First-principles data

Q: What does DFT-PBE give for antifluorite sodium oxide?
A: The calculated energy gap is 2.02 eV.

Task: estimate the PBE0@PBE result for In2Ga3As5 (C2).
Answer: calculated energy gap 1.35 eV
Experimentally, Ga0.6In0.4As (alloy, F-43m) has a band gap of 0.9 eV (polycrystal, direct, n-type, extrapolated to 0 K, optical absorption).

Task: estimate the DFT-PBEsol result for HfS3 (P21/m).
Answer: calculated energy gap 0.95 eV
When HfS3 (P21/m) is measured, the optical gap is 2.8 eV (ZrSe3 type, optical absorption).

Task: estimate the HSE06@PBE result for a 2D sheet of Bi3Sb3SeS2Te6.
Answer: calculated energy gap 1.23 eV

Q: What does PBE0@PBE give for a sheet of Sn3SSe5 (P31m) (2 layers)?
A: The calculated energy gap is 2.23 eV.
As measured, bulk Sn3SSe5 (alloy, P-3m1) has an optical gap of 1.41 eV (300 K, piezoreflectance).

Task: estimate the DFT-PBE result for the (001) facet of rubidium fluoride (RbF) (Fm-3m, cubic) (10.9 Å thick film).
Answer: calculated energy gap 4.91 eV
In the lab, bulk RbF (Fm-3m) shows a band gap of 10.0 eV (approximate value).

Task: estimate the DFT-PBEsol result for the (111) facet of strontiofluorite (strontium fluoride) (13.3 Å thick film).
Answer: calculated energy gap 6.49 eV

Task: estimate the DFT-PBEsol result for Cd4CsAs3 (C2/m, monoclinic).
Answer: calculated energy gap 0.00 eV

Q: What does PBE+D3(BJ) give for a sheet of TiSnSe4 (P2/m) (1 layer)?
A: The calculated energy gap is 0.00 eV.

Task: estimate the r2SCANh result for AlScN2 (P-4m2, tetragonal).
Answer: calculated energy gap 3.32 eV

Task: estimate the AM05 result for ZnHg4CdSe3Te3 (Cm, monoclinic).
Answer: calculated energy gap 0.00 eV

Q: What does DFT-PBEsol give for the (10-10) surface of Al5GaN6 (P31m) (14.1 Å film)?
A: The calculated energy gap is 2.95 eV.

Q: What does HSE06@PBE give for a 2D sheet of Pt2SnS3Se3 (Cm, monoclinic) (1L)?
A: The calculated energy gap is 1.72 eV.

Q: What does HSE06@PBE give for the (100) facet of Ga4InP5 (Imm2, orthorhombic) (5.9 Å thick film)?
A: The calculated energy gap is 1.19 eV.

Task: estimate the BLYP result for the (11-20) surface of InGaAs2 (P3m1) (6.2 Å film).
Answer: calculated energy gap 0.89 eV
In the lab, bulk Ga0.5In0.5As (alloy, F-43m) shows a band gap of 0.81 eV.

Q: What does vdW-DF-cx give for RuNi (P4/mmm, tetragonal)?
A: The calculated energy gap is 0.00 eV.